{"formula": "Mg4PdSn", "sg": "C2/c", "xc": "r2SCAN", "volume [Å^3/atom]": 21.8}
{"formula": "Te3Cl2", "sg": "#14", "expt.": "volume 30.26 Å³/atom (diffraction)", "xc": "r2SCAN+rVV10", "volume [Å^3/atom]": 30.9}
{"formula": "La3ScAs5", "sg": "#193", "xc": "r2SCAN", "volume [Å^3/atom]": 24.1}
{"formula": "ordered Zr0.5Ti0.5Sb", "sg": "#4", "xc": "r2SCAN", "volume [Å^3/atom]": 21.3}
{"formula": "ordered RaSe0.25S0.75", "sg": "#65", "xc": "r2SCAN+rVV10", "volume [Å^3/atom]": 36.6}
{"formula": "C5H5AlBr3N", "sg": "P21/c", "expt.": "volume 16.41 Å³/atom (123 K, diffraction)", "xc": "r2SCAN+rVV10", "volume [Å^3/atom]": 15.9}
{"formula": "Y3GaN", "sg": "#221", "xc": "r2SCAN", "volume [Å^3/atom]": 21.2}
{"formula": "Ba2Pt6GaSi", "sg": "#166", "xc": "r2SCAN", "volume [Å^3/atom]": 21.4}
{"formula": "La4Co7Ge6", "sg": "#229", "xc": "r2SCAN", "volume [Å^3/atom]": 18.0}
{"formula": "Mg3ZrPt2", "sg": "#26", "xc": "r2SCAN", "volume [Å^3/atom]": 18.7}
{"formula": "K3Ho3NpS8", "sg": "#166", "xc": "r2SCAN+rVV10", "volume [Å^3/atom]": 26.9}
{"formula": "MgC20N2F28", "sg": "#2", "expt.": "volume 11.85 Å³/atom (100 K, diffraction)", "xc": "r2SCAN+rVV10", "volume [Å^3/atom]": 11.2}
{"formula": "KCO2N3", "sg": "#14", "xc": "r2SCAN", "volume [Å^3/atom]": 14.7}
{"formula": "La2IrAuGa", "sg": "P21/m", "xc": "r2SCAN", "volume [Å^3/atom]": 24.3}
{"formula": "K4ZnAs2", "sg": "R-3m", "expt.": "volume 36.67 Å³/atom (293 K, diffraction)", "xc": "r2SCAN+rVV10", "volume [Å^3/atom]": 35.6}
{"formula": "C15H11BrO2S", "sg": "#2", "xc": "r2SCAN+rVV10", "volume [Å^3/atom]": 10.5}
{"formula": "C15H13N3O5SZn", "sg": "#2", "xc": "r2SCAN+rVV10", "volume [Å^3/atom]": 9.4}
{"formula": "ZrHg2In", "sg": "#123", "xc": "r2SCAN", "volume [Å^3/atom]": 21.4}
{"formula": "K2LiGaBi2", "sg": "#72", "xc": "r2SCAN+rVV10", "volume [Å^3/atom]": 31.2}
{"formula": "BaEr2CoO5", "sg": "#71", "expt.": "volume 13.67 Å³/atom (diffraction)", "xc": "r2SCAN+U", "volume [Å^3/atom]": 13.5}
{"formula": "Sc2Zn2Ga", "sg": "#127", "xc": "r2SCAN", "volume [Å^3/atom]": 18.1}
{"formula": "Gd(TeO3)Br", "sg": "Pnma", "xc": "r2SCAN", "volume [Å^3/atom]": 21.0}
{"formula": "Nb6CoAl", "sg": "Pm-3", "xc": "r2SCAN", "volume [Å^3/atom]": 16.8}
{"formula": "Tl2HgGeCl6", "sg": "#2", "xc": "r2SCAN+rVV10", "volume [Å^3/atom]": 27.3}
{"formula": "HfTe", "sg": "#62", "xc": "r2SCAN", "volume [Å^3/atom]": 23.9}
{"formula": "Mn2PaTaO8", "sg": "#44", "xc": "r2SCAN+U", "volume [Å^3/atom]": 12.4}
{"formula": "C14H17NO2", "sg": "#4", "xc": "r2SCAN+rVV10", "volume [Å^3/atom]": 8.2}
{"formula": "KHfSe2F", "sg": "#11", "xc": "r2SCAN+rVV10", "volume [Å^3/atom]": 24.5}
{"formula": "La3AuGa2", "sg": "P4/mmm", "xc": "r2SCAN", "volume [Å^3/atom]": 26.9}
{"formula": "Y4Pt2Zn", "sg": "#166", "xc": "r2SCAN", "volume [Å^3/atom]": 23.9}
{"formula": "LiEu2AlSi2", "sg": "#72", "xc": "r2SCAN", "volume [Å^3/atom]": 22.1}
{"formula": "Ba2In2Sb2P", "sg": "#2", "xc": "r2SCAN+rVV10", "volume [Å^3/atom]": 31.4}